We ran r2SCAN+rVV10 on Li2Ti2Sb2O [I4/mmm] and found that its cell volume per atom is 17.7 Å³ per atom. We ran r2SCAN meta-GGA on RuSm$_3$ [No. 62] and found that its cell volume per atom is 28.1 Å³ per atom. We ran r2SCAN meta-GGA on MnPt7Ge2 [I4/mmm] and found that its cell volume per atom is 16.0 Å³ per atom. We ran r2SCAN meta-GGA on In$_2$Li$_3$ [No. 166] and found that its cell volume per atom is 18.9 Å³ per atom. Experiment gives In2Li3 (R-3m) a volume of 19.18 Å³/atom (diffraction). When CoO$_3$Sr [No. 63] is calculated with r2SCAN meta-GGA, the cell volume per atom is 10.9 Å³ per atom. Experimentally, CoO3Sr (Pm-3m) has a volume of 11.23 Å³/atom (diffraction). When Ag3BiSe4 [P21/c] is calculated with r2SCANh, the cell volume per atom is 24.8 Å³ per atom. When Rb2LiYI6 [Fm-3m] is calculated with r2SCAN meta-GGA, the cell volume per atom is 42.5 Å³ per atom. We ran r2SCAN meta-GGA on TiCrAs [P-62m] and found that its cell volume per atom is 14.9 Å³ per atom. When CoLa$_2$O$_6$Pt [No. 14] is calculated with r2SCAN+U, the cell volume per atom is 12.6 Å³ per atom. We ran r2SCAN+rVV10 on AgBiF$_4$ [No. 141] and found that its cell volume per atom is 14.9 Å³ per atom. When AlFeSc [No. 63] is calculated with r2SCAN meta-GGA, the cell volume per atom is 16.2 Å³ per atom. When monoclinic Al$_2$O$_4$Sr is calculated with r2SCAN+rVV10, the cell volume per atom is 13.5 Å³ per atom. When Al2O4Sr (P21) is measured, the volume is 13.71 Å³/atom (diffraction). We ran r2SCAN meta-GGA on AgCa$_2$O$_6$Sb [No. 14] and found that its cell volume per atom is 13.1 Å³ per atom. We ran vdW-DF-cx on Bi$_2$InTe$_4$ [No. 166] and found that its cell volume per atom is 32.5 Å³ per atom. When AgC$_6$O$_2$N$_2$H$_5$S [No. 14] is calculated with r2SCAN+D4, the cell volume per atom is 10.3 Å³ per atom. In experiments on AgC6O2N2H5S (P21/c), the volume is 10.81 Å³/atom (293 K, diffraction). When InGeSe [R-3m] is calculated with HSE06+D3, the cell volume per atom is 26.3 Å³ per atom. We ran r2SCAN+rVV10 on ClGdSi [No. 164] and found that its cell volume per atom is 23.1 Å³ per atom. We ran r2SCAN meta-GGA on GdO$_3$Sc [No. 73] and found that its cell volume per atom is 13.8 Å³ per atom. In the lab, GdO3Sc (Pnma) shows a volume of 12.47 Å³/atom (diffraction). We ran r2SCAN+rVV10 on MgO$_2$Zn [No. 156] and found that its cell volume per atom is 11.7 Å³ per atom. We ran r2SCAN meta-GGA on CGaW$_2$ [No. 194] and found that its cell volume per atom is 13.2 Å³ per atom. When Hf3Se2 [I4/mmm] is calculated with r2SCAN meta-GGA, the cell volume per atom is 21.9 Å³ per atom. When CuInSnS4 [Imma] is calculated with r2SCAN+rVV10, the cell volume per atom is 20.5 Å³ per atom. We ran vdW-DF-cx on Bi$_2$Se$_5$Sn$_2$ [No. 164] and found that its cell volume per atom is 27.6 Å³ per atom. When BiPd$_6$Tm [No. 123] (no spin) is calculated with r2SCAN meta-GGA, the cell volume per atom is 16.9 Å³ per atom. We ran r2SCAN meta-GGA on gamma-La and found that its cell volume per atom is 38.3 Å³ per atom. Measurements on La (Fm-3m) find a volume of 37.03 Å³/atom (diffraction). We ran GGA-PBEsol on DyNi2As2 [I4/mmm] and found that its cell volume per atom is 15.5 Å³ per atom. We ran r2SCAN meta-GGA on F$_5$Sr$_2$ [No. 12] and found that its cell volume per atom is 16.6 Å³ per atom. We ran r2SCAN+U on Ba$_{16}$GaMn$_7$O$_{32}$ [No. 12] and found that its cell volume per atom is 14.8 Å³ per atom. When GeMn$_5$Si$_2$ [No. 63] is calculated with r2SCAN meta-GGA, the cell volume per atom is 13.1 Å³ per atom. We ran PBE0 on SrMnHf7O16 [P1] and found that its cell volume per atom is 12.3 Å³ per atom. We ran r2SCANh on HfTi7O16 [P1] and found that its cell volume per atom is 10.9 Å³ per atom. When Ca$_7$Nb$_{16}$O$_{32}$Pb [No. 8] is calculated with r2SCANh, the cell volume per atom is 12.6 Å³ per atom.